Calculated properties

hcp Co (#194), (10-10)-oriented surface, 12.8 Å thick by LDA (VWN) (remark: doubtful: it includes the strain energy of another functional's geometry) → surface energy per unit area 2.93 J m⁻²; vs measured: Co (β (HCP), P63/mmc): mean surface energy 2.1 J/m²
HfTiO$_4$ (#141) by LDA → ρ 6.863 g/cm^3, mean nearest-neighbour (NN) spacing 1.834 angstrom, cell parameter a 6.691 angstrom, unit-cell edge length c 6.277 angstrom, average bond length from Ti to its 4 closest atoms 1.785 angstrom; vs measured: HfTiO4 (Pbcn): density 7.21 g/cm³
ScAlN$_2$, slab cut parallel to the (110) plane, ~8 Å thick ({100} of the parent cubic lattice), outermost Sc replaced by Ga by RPBE → ionization potential 4.72 eV
zinc-blende CdS (F-43m) by PBEsol → B$_0$ 61 GPa; vs measured: CdS (P63mc): bulk modulus 59 GPa
Si$_3$GeSn$_2$ (#44) by PBEsol → cell parameter a 4.116 angstrom, lattice parameter b 4.131 angstrom, unit-cell edge length c 17.56 angstrom, ρ 4.385 g/cm^3, mean nearest-neighbour (NN) spacing 2.497 angstrom, minimum pair distance r$_{min}$ (H atoms omitted) 2.415 angstrom
rock-salt PbSe, (110)-oriented surface, 4.4 Å thick by rVV10 (remark: doubtful: it includes the strain energy of another functional's geometry) → surface energy per unit area 0.40 J m⁻²
TaWAl$_{10}$ (#149) by PW91 (remark: doubtful) → average DOS within approximately ±0.4 eV of the Fermi level 0.283 states/eV per atom
alpha-SnSe, two-dimensional crystal, 2L by HSE06 (remark: doubtful: the step to a band edge, which was taken from another method's bands, may not hold here) → computed band gap 1.26 eV; vs measured: SnSe (alpha phase, Pnma): band gap 1.4 eV (few layers, film, 6 layers, 4.2 K, scanning tunneling spectroscopy)
SrSnN$_2$ (#129), (100)-oriented surface, 4.0 Å thick by TPSS → electron affinity 2.90 eV
SrFeO$_2$ (#123), Ga dopant on a Fe site (Ga$_{Fe}$), 1 in every 8 substituted by PBEsol → cell parameter a 3.873 angstrom, unit-cell edge length c 3.469 angstrom, average distance from the impurity site to the 4 nearest atoms 1.965 angstrom, volumetric strain based on volume per atom 1.023 %
AgCuNiSn, (110) film, about 9 Å thick, with Au for the outermost Sn by PBEsol → average DOS within approximately ±0.2 eV of the Fermi level 0.485 states/eV per atom
PdNiSi (#8), Cu dopant on a Si site (Cu$_{Si}$) (next to 4 Ni and 5 Pd), 1 in every 9 substituted by PBEsol → cell parameter a 6.547 angstrom, lattice parameter b 11.63 angstrom, unit-cell edge length c 2.928 angstrom, average distance from the impurity site to the 9 nearest atoms 2.488 angstrom, volumetric strain based on volume per atom -1.029 %
Mo$_2$S$_3$Se (#11), two-dimensional crystal, 2L by PBE+D3(BJ) → computed band gap 1.21 eV; vs measured: Mo2S3Se (alloy, P63/mmc): optical gap 1.79 eV (1 layer, photoluminescence)
skippenite (Bi2Se2Te) (R-3m), neutral Li interstitial, 35-atom cell, from the pure elements by LDA (remark: doubtful: it includes the strain energy of another functional's geometry) → E$_{form}$ -1.38 eV
Nb$_2$GeS (#44), (010)-oriented surface, 6.9 Å thick by PET-OMat-S (machine-learned potential) → surface energy per unit area 1.93 J m⁻²
GeSiN$_2$O (#8) by PBE → cell parameter a 5.673 angstrom, lattice parameter b 9.166 angstrom, unit-cell edge length c 5.034 angstrom, ρ 3.672 g/cm^3, mean nearest-neighbour (NN) spacing 1.721 angstrom, β (conventional cell) 90.52 degrees